Computed values

| formula | symmetry | case | experimental value | method | remark | result |
|---|---|---|---|---|---|---|
| Ag2PbGeS4 | #12 | - | - | PET-OMat-S (machine-learned potential) | - | K0 66 GPa |
| ScGeBiS4 | - | atomically thin sheet | - | DFT (r2SCAN) | doubtful | electron affinity χ 5.36 eV |
| InGaPSb | #156 | +2.4% equibiaxial strain in (0001) | - | DFT-PBEsol | - | strain perpendicular to the (0001) plane -1.023 % |
| Cs2SiF6 | #225 | - | - | HSE06@PBE | - | theoretical minimum direct band gap 9.383 eV |
| MgCo2F8 (magnesium cobalt fluoride) | #97 | - | - | PBE+U | - | magnetic moment 0.00 μ_B/atom |
| NaGaSeTe | - | sheet | - | revPBE | - | density of states within about 0.2 eV of the Fermi energy 1.089 states/eV per atom |
| rocksalt ZrN | #225 | uniaxial strain ε = +2% along [110] | - | PET-OMAD-S (machine-learned potential) | - | E_strained − E_unstrained 4.078 meV atom⁻¹; applied uniaxial stress (σ > 0 for tension) 5.586 GPa |
| ordered In0.5Ga1.5O3 | #8 | at 9 GPa | - | DFT-PBEsol | doubtful | direction-averaged hole mass mh (harmonic mean) 0.869 m₀ |
| TiSi2C2Sn | #44 | - | - | DFT-PBE | doubtful: it includes the strain energy of another functional's geometry | enthalpy of formation 0.26 eV/atom |
| NiPd2Zn intermetallic | #123 | - | - | MACE-MPA-0 (machine-learned potential) | - | volume 13.9 A^3/atom |
| Co6Ag | P-3m1 | - | - | DFT-PBEsol | - | enthalpy of formation 0.16 eV/atom |
| ThOs2B2 (thorium osmium boride) | #70 | +0.5% equibiaxial strain in (010) | - | DFT (r2SCAN) | without LO-TO splitting | top zone-centre optical mode 791 cm-1 |
| ordered Ta1.5Nb0.5O5 | #8 | +0.75% equibiaxial strain in (100) | - | PET-OMat-S (machine-learned potential) | - | volume 14.3 A^3/atom |
| BaTiO3 (barium titanium oxide) | #20 | uniaxial strain ε = +1% along [001] | unstrained BaTiO3 (R3m): volume = 12.84 Å³/atom (diffraction) | PET-OMat-S (machine-learned potential) | - | volume 13.9 A^3/atom |
| AgCu2Sn intermetallic | #6 | uniaxial strain ε = +2.4% along [001] | - | DFT-PBE | doubtful | E_strained − E_unstrained 1.005 meV atom⁻¹ |
| Cr3GeO8 | #47 | - | - | MS2 | - | magnetic moment 0.50 μ_B/atom |
| Cs2TeI6 | Fm-3m | - | - | DFT-PBEsol | - | volume 43.5 A^3/atom |
| Ga6P4SbAs | #8 | at the lattice parameters of Al6P4SbAs | - | DFT-PBEsol | - | theoretical band gap Eg 0.64 eV |
| Fe4Co3Ni | Pmm2 | +2% biaxial strain in the (010) plane | - | EAM (force field) | - | volume 11.6 A^3/atom |
| RuCoNiSi6 (ruthenium cobalt nickel silicide) | #156 | +0.75% equibiaxial strain in (0001) | - | DFT (LDA) | - | a-axis lattice constant 3.824 Å; unit cell dimension c 9.407 Å; ρ_calc 5.398 g cm⁻³; avg. NN distance rNN 2.305 Å; shortest bond length from Ru to its first coordination sphere 2.367 Å; longest Ru–neighbour distance in the first coordination sphere 2.473 Å |
| InGa2AlSb4 | P1 | P1 order with 60% unlike pairs | - | DFT-PBE | - | ρ_calc 5.036 g cm⁻³; avg. NN distance rNN 2.713 Å; a-axis lattice constant 7.735 Å; b-axis lattice constant 8.955 Å; unit cell dimension c 8.956 Å |
| EuNiF4 | Cmc21 | - | - | PBE+U | - | magnetic moment 0.00 μ_B/atom |
| YMo4N5 (yttrium molybdenum nitride) | #123 | uniaxial strain ε = -3% along [001] | - | PET-OMAD-S (machine-learned potential) | - | volume 17.6 A^3/atom |
| Cu2IrGa | Fm-3m | - | - | DFT-PBE | - | density of states within about 0.2 eV of the Fermi energy 0.450 states/eV per atom; avg. Fermi velocity vF 6.817 10⁵ m/s |
| Mg2AsCl | #156 | - | - | DFT-PBEsol | - | C33 90.44 GPa; C44 5.85 GPa |
| ZnS (zinc sulfide) | #156 | -2% equibiaxial strain in (0001) | unstrained ZnS (phase not stated): electron mass = 0.28 m_e (at Γ) | DFT-PBEsol | - | electron effective mass m* 0.17 m₀ |
| GaAlNAs | P3m1 | - | - | DFT-PBE | - | density of states within about 0.2 eV of the Fermi energy 0.103 states/eV per atom |
| WMo3S6Se2 | #8 | at 3 GPa | - | DFT (LDA) | doubtful | electron effective mass m* 0.47 m₀ |
| HfPtS4 (hafnium platinum sulfide) | #10 | +0.8% equibiaxial strain in (100) | - | PBE+D3(BJ) | - | a-axis lattice constant 5.595 Å; b-axis lattice constant 3.618 Å; unit cell dimension c 5.909 Å; ρ_calc 6.971 g cm⁻³; avg. NN distance rNN 2.445 Å; shortest bond length from Pt to its first coordination sphere 2.419 Å |
| ordered MgS0.5Te0.5 | #156 | -1% equibiaxial strain in (11-20) | - | DFT-PBEsol | - | wavenumber of the lowest-lying optical phonon at the Brillouin zone centre (negative if imaginary) 58.76 cm-1 |
| Cu2PbTiO4 | I-4m2 | at 20 GPa | - | DFT-PBE | - | a-axis lattice constant 4.093 Å; unit cell dimension c 11.03 Å; ρ_calc 8.017 g cm⁻³; avg. NN distance rNN 2.029 Å; shortest bond length from O to its first coordination sphere 1.877 Å; longest O–neighbour distance in the first coordination sphere 2.047 Å |
| monoclinic WO3 | #14 | shear strain of +3.6% between the [010] and [100] directions | - | DFT-PBEsol | doubtful: the cells may differ in a second way, such as a distortion that only some of them made, so their differences needn't come from the stated change | avg. NN distance rNN 1.810 Å; shortest bond length from W to its first coordination sphere 1.789 Å; longest W–neighbour distance in the first coordination sphere 2.102 Å |